Within DFT (PBEsol), a neutral Si-on-Sn antisite (site 4 of 6) in ordered Sn0.6Ge0.1Si0.3 [P1] (30-atom supercell, referenced to the pure elements) is found to have an energy of formation of 0.01 eV.
Ba4BrH4I3Se4 [Cm] was studied in DFT (PBEsol), where its hole effective mass m_h* harmonically averaged over directions equals 2.028 m₀ and its energy of mixing ΔE_mix (reference states: BaHSeI and BaHSeBr, both in space group P63mc) equals 2.927 meV per atom.
A neutral Cu-on-Mg antisite (13-fold site) in CuIrMg4 [P4/mmm] (24-atom simulation cell) was studied in r2SCAN meta-GGA, where its mean radial displacement of the defect's first coordination shell (positive outward) equals -0.083 Å and its largest atomic shift in the host crystal equals 0.171 Å.
the (010) CuGaSe3Zn surface [Cm] (film thickness 5.9 Å) was studied in HISS, where its electron affinity χ equals 3.89 eV.
Within PET-OMAD-S (machine-learned potential), Ag3CuIn3 [P63/mmc] (remark: without LO-TO splitting) is found to have a highest-frequency Γ mode without LO–TO splitting of 187 1/cm.
AuBaMg2Zn [I4mm] was studied in PET-OMat-S (machine-learned potential), where its E_form equals -0.40 eV per atom.
Cd on the Al site (site 3 of 5) in Al12Ga3Zn [P4/mmm] (substitution level 1/24) was studied in r2SCAN meta-GGA, where its substitution energy equals 0.58 eV.
the (110) CHf4N3 surface [P4/mmm] (film thickness 6.8 Å) was studied in HSE12s (remark: doubtful), where its near-Fermi-level density of states (DOS, window half-width ≈ 0.2 eV) equals 0.162 states/eV per atom.
Within B1WC, Lu on the Sb site (site 1 of 2) in GST124 [R3m] (substitution level 1/8) is found to have a calculated widest DOS gap near the Fermi level E_F of 0.682 eV and a calculated E_gap (HOMO-LUMO) of 0.682 eV.
Within HISS, the (110) CuRh4Zr5 surface [P4/mmm] (film thickness 9.3 Å) is found to have a near-Fermi-level density of states (DOS, window half-width ≈ 0.2 eV) of 0.503 states/eV per atom.
the (010) Pb2S3Sn surface [Pmmn] (film thickness 6.2 Å) was studied in HSE06 hybrid DFT, where its electron affinity χ equals 3.31 eV.
Within HSE06 hybrid DFT, the (010) AsBa2GeN surface [P21/m] (film thickness 4.2 Å) is found to have a surface formation energy of 0.35 J/m2.
the (100) ordered Sn0.5Si2Ge1.5C surface [Imm2] (film thickness 7.0 Å) was studied in DFT-LDA (remark: doubtful: it includes the strain energy of another functional's geometry), where its surface formation energy equals 1.04 J/m2.
Within HSE06 hybrid DFT, La2RhSe [R-3m] (remark: doubtful: it includes the strain energy of another functional's geometry) is found to have an E_form of -1.49 eV per atom.
Within HISS, Ga substituting for Si (next to 4 Hf and 4 Si) in HfSi2 [C2/c] (1 in 20) is found to have a near-Fermi-level density of states (DOS, window half-width ≈ 0.4 eV) of 0.161 states/eV per atom.
Within DFT (PBEsol), L12 FeNi3 is found to have a unit-cell edge length a of 3.488 Å, a density of 9.074 g/cm³, an average nearest-neighbor distance of 2.466 Å and a minimum distance between any two atoms of 2.466 Å. Measurements on it find a = 3.54 Å (L1_2).
Within DFT (PBEsol), MnCoGe [P63/mmc] is found to have a near-Fermi-level density of states (DOS, window half-width ≈ 0.4 eV) of 0.789 states/eV per atom, a spin polarization near E_F of -11.98 % and a max. atomic spin moment m_s of 2.502 μ_B. Experiment gives it an ordered moment of 2.4 μB (hexagonal Ni2In-type, for Mn, NMR).
the (11-20) CSnY2 surface [R-3m] (film thickness 7.2 Å) was studied in SOGGA (remark: doubtful), where its near-Fermi-level density of states (DOS, window half-width ≈ 0.2 eV) equals 0.386 states/eV per atom.
Within r2SCAN meta-GGA, C substituting for O (site 2 of 4) in CaGa4O7 [C2/c] (3.57% C) is found to have a calculated widest DOS gap near the Fermi level E_F of 2.519 eV and a calculated E_gap (HOMO-LUMO) of 2.519 eV.
Within HSE06 hybrid DFT, ordered W0.5Mo0.5P1.25As0.75 [Cm] is found to have a near-Fermi-level density of states (DOS, window half-width ≈ 0.4 eV) of 0.139 states/eV per atom.
Within r2SCAN meta-GGA, zinc indium selenide [P-42m] is found to have an isotropic shear modulus μ (Hill approximation) of 21.51 GPa, a Young's modulus (Voigt–Reuss–Hill average) of 54.83 GPa, a stiffness matrix element C11 of 57.95 GPa, a stiffness matrix element C12 of 32.28 GPa, a stiffness matrix element C13 of 32.04 GPa and a stiffness matrix element C33 of 56.05 GPa.
the (10-10) Cu2Mg3PdY3 surface [P-62m] (film thickness 6.4 Å) was studied in vdW-DF2, where its near-Fermi-level density of states (DOS, window half-width ≈ 0.2 eV) equals 0.836 states/eV per atom.
Nb2PdSeTe5 [Cm] was studied in r2SCAN meta-GGA (remark: doubtful: it includes the strain energy of another functional's geometry), where its E_form equals -0.53 eV per atom.
Within r2SCAN meta-GGA, the (100) As2CaSrZn surface [Cmc21] (film thickness 8.5 Å) is found to have an electron affinity χ of 2.87 eV.